DFT results

[DFT-r2SCAN] cubic CsCdCl3 [Pm-3m]: volume per atom = 29 Å^3/atom; vs expt.: volume = 28.12 Å³/atom (diffraction)
[DFT-PBEsol] ZrTiO4 [I41/amd]: volume per atom = 12 Å^3/atom
[PET-OMat-S (machine-learned potential)] MgZnO2 [R3m], [11-20] axis strained uniaxially by +2.25%: volume per atom = 12 Å^3/atom
[DFT-PBEsol] Sb2GaP2As [I-4m2]: volume per atom = 26 Å^3/atom